B2 ScRu (Pm-3m)
functional: PBEsol
phonon-limited resistivity at 300 K: 7.8 μΩ cm

NbSiAs (P4/nmm, No. 129)
functional: PBEsol
remark: doubtful
phonon-limited resistivity at 300 K: 38.9 μΩ cm
expt.: resistivity = 410 μΩ cm (300 K)